Calculated properties

DFT-PBEsol gives LiBGeO4 (space group I-4) a volume of 10.0 Å³ per atom. In the lab, it shows a volume of 9.99 Å³/atom (diffraction).
PET-MAD-S 1.6+D3(BJ) (machine-learned potential) gives monoclinic Cd2Hg3STe4 (space group No. 8) (under uniaxial strain of -1.6% in the [010] direction) a lowest optical phonon at the zone centre (negative if imaginary) of 19.83 cm⁻¹.
PBEsol+D3(BJ) gives triclinic AuBr3 (space group No. 2) a volume of 27.6 Å³ per atom. Measurements on AuBr3 (P21/c) find a volume of 30.66 Å³/atom (diffraction).
OFR2 gives Sn2Bi2Te5 (space group Cm) (remark: doubtful: it includes the strain energy of another functional's geometry) an energy of formation of -0.21 eV per atom.
r²SCAN+D3(BJ) predicts that trigonal HfSSe (space group No. 156) (at p = 6 GPa) has a computed smallest direct gap of 1.256 eV.
PET-OMat-S (machine-learned potential) predicts that tetragonal TiV4Mo3 (space group No. 123) (remark: without LO-TO splitting) has a top optical phonon of 280 cm⁻¹.
vdW-DF-C09 gives B1 AlN (-1.5% equibiaxial strain in (111), other strain components zero) an energy relative to the unstrained cell of 8.581 meV/atom and a mean in-plane stress, positive in tension of -11.45 GPa.
DFT-PBEsol gives monoclinic Fe9Ge (space group No. 12) (at p = 10 GPa) (remark: without LO-TO splitting) a top optical phonon of 340 cm⁻¹.
DFT-r2SCAN gives monoclinic La2Zr2O7 (space group No. 12) an elastic Debye temperature of 283.7 K.
DFT-PBEsol gives rhombohedral Cd2Zn2SSe3 (space group No. 160) (remark: without LO-TO splitting) a top optical phonon of 285 cm⁻¹.
PET-OMat-S (machine-learned potential) gives Co2NiGe2 (space group R3m) a bulk modulus of 160 GPa.
DFT-HSE06 gives BiGaF6 (space group R-3) (+1% biaxial strain in the (11-20) plane) a volume of 16.8 Å³ per atom.